cadmium aluminum selenide [P-42m, no. 111], fixed CuAl2Se4 cell by HSE06 → calculated minimum vertical band gap 3.204 eV [experiment: unstrained CdAl2Se4 (I-4): band gap = 3.08 eV (13 K, optical energy gap)]
BiBr6LiNa2 [R3, no. 146] by HSE06 → calculated minimum vertical band gap 4.375 eV
Cd2HfO6Sn [R3, no. 146], biaxial ε∥ = -3%, (0001) plane by GGA-PBEsol → calculated minimum vertical band gap 2.079 eV
IMgRbTe [P3m1, no. 156] by mBEEF → calculated minimum vertical band gap 3.321 eV
GaAlS2Se [Cm], +1.2% uniaxial strain along [010] by DD-PBE0 → calculated minimum vertical band gap 3.209 eV
Ag2GeMgS4 [P-42m, no. 111] by r²SCAN → calculated minimum vertical band gap 1.042 eV
Cd3Zn2S4Se [R3m], -1.5% uniaxial strain along [11-20], other dimensions held by HSE06 → calculated minimum vertical band gap 1.710 eV, E(ε) − E(0) 1.573 meV atom⁻¹, applied uniaxial stress (σ > 0 for tension) -1.419 GPa
LiAgGa2Te4 [I-4], +2.4% uniaxial strain along [110] by HSE06 → calculated minimum vertical band gap 1.869 eV, E(ε) − E(0) 2.171 meV atom⁻¹, applied uniaxial stress (σ > 0 for tension) 0.944 GPa
As2CsCu3K2 [R-3m, no. 166], P = 2 GPa by PBEsol+D3 → calculated minimum vertical band gap 0.655 eV
AsB3PSb [P3m1, no. 156], -1.6% uniaxial deformation along [0001] by HSE06 → calculated minimum vertical band gap 2.199 eV
B4AsSb3 [R3m] by HSE06 → calculated minimum vertical band gap 1.634 eV
GaMgScSe2Te2 [C2, no. 5], fixed MgGaAlSe2Te2 cell by LDA → calculated minimum vertical band gap 1.478 eV
Cu4Te4Ti [I-42m, no. 121] by LDA → calculated minimum vertical band gap 1.153 eV
ordered In2STe1.5Se0.5 [P1, no. 1], biaxial ε∥ = -2%, (010) plane by DD-RSH-CAM → calculated minimum vertical band gap 2.055 eV
Br6CsSb [R-3, no. 148] by MGGAC → calculated minimum vertical band gap 1.899 eV
MgN2Ti [Pmmn, no. 59] by HSE06 → calculated minimum vertical band gap 1.813 eV
BeSe4Zn3 [I-42m, no. 121] by HSE06 → calculated minimum vertical band gap 2.911 eV
AlHgITe [P3m1, no. 156] by DD-RSH-CAM → calculated minimum vertical band gap 3.291 eV
ordered Ga0.5Sc0.5YN2 [Cm, no. 8] by DD-PBE0 → calculated minimum vertical band gap 2.150 eV
LaLuO8V2 [I-4m2, no. 119], biaxial ε∥ = -0.5%, (001) plane by DD-r2SCANH → calculated minimum vertical band gap 5.536 eV
Ge2Si3Sn [I-4m2, no. 119], +1.2% uniaxial deformation along [001] by LDA (remark: doubtful: the gap is so narrow that the bands may be crossed or inverted) → calculated minimum vertical band gap 0.169 eV
NaBaSF [P4/nmm], +1.2% uniaxial strain along [001] by LDA → calculated minimum vertical band gap 2.989 eV
cubic strontium titanate, [110], [001] shear strain component = +2.25% by LDA → calculated minimum vertical band gap 2.026 eV [experiment: unstrained SrTiO3 (perovskite, Pm-3m): smallest direct gap = 3.75 eV (ellipsometry)]
tellurium disulfide [C2, no. 5], [001], [010] shear strain component = +4.5% by M05-2X → calculated minimum vertical band gap 4.833 eV
BeO [P42/mnm], +1.5% uniaxial strain along [100] by HISS → calculated minimum vertical band gap 10.29 eV [experiment: unstrained BeO (P63mc): band gap = 10.4 eV]
tetragonal perovskite lead titanate, [001], [100] shear strain component = +1.5% by LDA → calculated minimum vertical band gap 2.747 eV
cubic dicalcium stannide [Fm-3m, no. 225], ε = +2% along [001], all other strain components zero by HSE06 → calculated minimum vertical band gap 1.173 eV [experiment: unstrained Ca2Sn (Pnma): band gap = 0.9 eV (298 K)]
NiAs-type magnesium selenide, biaxial ε∥ = -1.5%, (0001) plane by HSE06 → calculated minimum vertical band gap 3.531 eV, E(ε) − E(0) 4.547 meV atom⁻¹, average in-plane stress (tensile positive) -2.466 GPa [experiment: unstrained MgSe (zincblende, F-43m): band gap = 4.0 eV]
SSeZr [P21/m, no. 11], biaxial ε∥ = -0.75%, (100) plane by HSE06+D3 → calculated minimum vertical band gap 1.475 eV, E(ε) − E(0) 1.370 meV atom⁻¹, average in-plane stress (tensile positive) -1.118 GPa
Be2Zn3S4Se [I-4m2], +2.4% shear strain between [100] and [001] by GGA-PBEsol → calculated minimum vertical band gap 2.685 eV
CaSeTe3Zn3 [R3m, no. 160], ε_biax = +1.6% in the (0001) plane, all other strains zero by HSE06 → calculated minimum vertical band gap 2.124 eV
Ga3NAs2 [I-4m2] by r2SCANh → calculated minimum vertical band gap 0.379 eV